DFT results

When Li15Mn4O(PO4)3P4 [P2] is calculated with HSE, the average volume per atom is 12.3 Å^3/atom. We ran r2SCAN+rVV10 on BiCuVO6 [P21/m] and found that its average volume per atom is 14.8 Å^3/atom. When Pd2TiO6 [P2/m] is calculated with r2SCANh, the calculated smallest valence-to-conduction band separation at the same k-point is 1.24 eV, the calculated band gap with SOC is 1.05 eV, the ρ_calc is 6.34 g/cc and the ΔE vs. competing phases is 41 meV/atom. We ran r2SCAN+rVV10 on HgReCl6 [R-3] and found that its largest atomic magnetic moment is 1.71 μ_B, its saturation magnetic polarisation Js is 0.00 T and its ferromagnetic stabilization energy relative to the lowest competing magnetic order is -34 meV per magnetic atom. We ran r2SCAN+rVV10 on vanadium phosphide (VP) [P63/mmc] and found that its largest atomic magnetic moment is 1.30 μ_B, its saturation magnetic polarisation Js is 0.00 T, its absolute DOS spin polarization at EF is 0.00 % and its ferromagnetic stabilization energy relative to the lowest competing magnetic order is -66.8 meV per magnetic atom. When Cr2OsC [R-3m] is calculated with r²SCAN, the ρ_calc is 11.69 g/cc, the ΔE vs. competing phases is 75 meV/atom, the atomization energy per atom is 5.61 eV atom⁻¹ and the electronic density of states at the Fermi level N(EF) is 0.70 per eV per atom. We ran r²SCAN on a (0001)-oriented TiMnSn4 surface [P6222] and found that its surface energy γ is 0.74 J/m^2. We ran r²SCAN on ScGeNbO6 [Pnc2] and found that its average volume per atom is 10.8 Å^3/atom. When SrAgNbO4 [Cmc21] is calculated with r²SCAN, the average volume per atom is 13.9 Å^3/atom. When ScFeAl [Imma] is calculated with r²SCAN, the G-modulus is 66 GPa and the elastic modulus is 161 GPa. When SrRh2Ge4 [P4/mmm] is calculated with r²SCAN, the average volume per atom is 20.5 Å^3/atom. When LiAlW2N4 [P-3m1] is calculated with r²SCAN, the ρ_calc is 10.25 g/cc, the ΔE vs. competing phases is 126 meV/atom and the atomization energy per atom is 5.95 eV atom⁻¹. When NaFe5O8 [P4332] is calculated with r2SCAN linear response, the Weiss temperature from linear-response exchange parameters is -1257 K. We ran r2SCAN+rVV10 on TlCd5O(OH)6F5 [Pm] and found that its G-modulus is 27 GPa and its elastic modulus is 75 GPa. We ran r²SCAN on YVSi [P4/nmm] and found that its heat of formation is -0.63 eV atom⁻¹. When CaCo2AlSi2 [Cmmm] is calculated with r²SCAN, the heat of formation is -0.36 eV atom⁻¹. When ZrFe2Cu [R3m] is calculated with r²SCAN, the ρ_calc is 7.81 g/cc, the ΔE vs. competing phases is 24 meV/atom, the atomization energy per atom is 4.87 eV atom⁻¹ and the electronic density of states at the Fermi level N(EF) is 0.55 per eV per atom. When GeN [P-1] is calculated with r²SCAN, the average volume per atom is 13.8 Å^3/atom. We ran r2SCAN+U on CuFe3O6 [Ia-3] and found that its heat of formation is -1.41 eV atom⁻¹. We ran r2SCAN+U on Fe5O8 [P21/c] and found that its average volume per atom is 10.1 Å^3/atom. When BiScO2 [P-1] is calculated with r2SCAN+rVV10, the heat of formation is -2.63 eV atom⁻¹. We ran r²SCAN on a (111)-oriented Mn4ZnGa3 surface [P4/mmm] and found that its surface energy γ is 1.44 J/m^2. We ran r²SCAN on K2AlSiB6 [R3m] and found that its largest atomic magnetic moment is 0.11 μ_B. When BaCo2RuO5 [P1] is calculated with r2SCAN+U, the average volume per atom is 13.0 Å^3/atom. When HfMnB4 [Pbam] is calculated with r²SCAN, the largest atomic magnetic moment is 1.65 μ_B, the saturation magnetic polarisation Js is 0.00 T, the absolute DOS spin polarization at EF is 0.00 % and the ferromagnetic stabilization energy relative to the lowest competing magnetic order is -11 meV per magnetic atom. We ran r²SCAN on TiTa2FeCoGeC3 [P4mm] and found that its ρ_calc is 10.31 g/cc, its ΔE vs. competing phases is 97 meV/atom, its atomization energy per atom is 6.82 eV atom⁻¹ and its electronic density of states at the Fermi level N(EF) is 0.35 per eV per atom. When the (331) surface of Na2SrGe [Fm-3m] is calculated with r²SCAN (remark: perhaps lowered by a distortion), the surface energy γ is 0.30 J/m^2. When Zn3PtO5 [C2/m] is calculated with r²SCAN, the calculated smallest valence-to-conduction band separation at the same k-point is 1.32 eV. We ran G0W0@HSE06 with spin-orbit coupling on hexagonal GST [P-3m1] and found that its E_inv (G0W0, negative for inverted bands) is -0.64 eV and its energy margin of the topological classification (G0W0) is 0.64 eV. When Sc4B [I4/mmm] is calculated with r²SCAN, the net magnetization is 0.19 μ_B/atom. We ran r2SCAN+rVV10 on rhodium monoarsenide (RhAs) [P21/c] (non-spin-polarized) and found that its average volume per atom is 16.0 Å^3/atom. As measured, RhAs (Pnma) has a volume of 15.09 Å³/atom (diffraction). When CaMnFe4O8 [F-43m] (transition: Curie) is calculated with HSE06 fit to orders, the mean-field estimate of the Curie point from Jij fitted to HSE06 spin-configuration energies is 388 K, the θCW (HSE06, fit to magnetic configurations) is -313 K, the magnon bandwidth from HSE06 energy mapping is 77 meV and the spin-wave stiffness D from HSE06 energy mapping is 90 meV Å².